Calculated properties

LaCu<sub>2</sub> (P6/mmm, hexagonal), -1.5% isotropic strain within the (11-20) plane
functional: PET-OMat-S (machine-learned potential)
volume: 20.5 Å³ per atom
lab value: unstrained LaCu2 (P6/mmm): volume = 20.76 Å³/atom (diffraction)

ScHfMo<sub>2</sub>Ga<sub>2</sub> (Amm2, orthorhombic), -1.5% [010] uniaxial strain
functional: PBEsol
remark: doubtful: the average over energy may be far from the value at the Fermi level itself, and can even change the other way
density of states within about 0.4 eV of the Fermi level: 0.716 states/eV per atom